First-principles data

Calculations on CaYC4 in Cmmm with HSE06 yield a DOS near EF (about ±0.2 eV) of 0.130 states/eV per atom.
With r²SCAN, we obtain for Ag2HgSnS2Se2 in Fmm2 an atomic volume of 26.4 Å3/atom.
With r²SCAN, we obtain for HfNbN2 in Pmma an intrinsic resistivity at 300 K of 33.7 micro-ohm cm.
With PBEsol, we obtain for C3Si5Ge8 in R3m a ΘD (elastic) of 466.1 K.
With PBEsol, we obtain for ZrAuGa in P63mc a DOS near EF (about ±0.2 eV) of 0.312 states/eV per atom and a structural energy difference relative to the F-43m form of -83.92 meV per atom.
Calculations on PbZrO3 in P21/m with HSE06 yield a calculated band gap Eg of 3.87 eV.
Calculations on ordered Si0.5Ge0.5 in Amm2 (+4.5% shear strain between [100] and [001]) with HSE06 yield a lowest Γ-point phonon frequency excluding acoustic modes (imaginary reported as negative) of 75.24 cm⁻¹.
With HISS, we obtain for Mg2Sc6C in Fm-3m a lowest Γ-point phonon frequency excluding acoustic modes (imaginary reported as negative) of 47.51 cm⁻¹.
Calculations on alpha-cristobalite silicon dioxide with r²SCAN yield a calculated lowest direct band-gap energy E_dir of 6.332 eV. Measurements on SiO2 (P42/mnm) find an optical gap of 8.75 eV (single crystal, 290 K, optical absorption threshold).
Calculations on NbCoMo4 in Cmm2 (+0.8% biaxial strain in the (001) plane) with HISS yield an atomic volume of 14.9 Å3/atom.
Calculations on AuCu4 in I4/m with AM05 yield an E_f of -0.03 eV per atom.
With r²SCAN, we obtain for MnGa2S2Se2 in P1 an atomic volume of 23.5 Å3/atom.
Calculations on NiAgAl2 in R3m with EAM (force field) yield a lowest Γ-point phonon frequency excluding acoustic modes (imaginary reported as negative) of 73.44 cm⁻¹.
With HISS, we obtain for Cs2AgAuTiS4 in C222 a calculated band gap Eg of 2.40 eV.
With MS-B86bl, we obtain for WHfS4 in P-6m2 (remark: doubtful: it includes the strain energy of another functional's geometry) an E_f of -0.91 eV per atom.
With LDA, we obtain for CaRuCuSi2 in I-4m2 an atomic volume of 15.7 Å3/atom.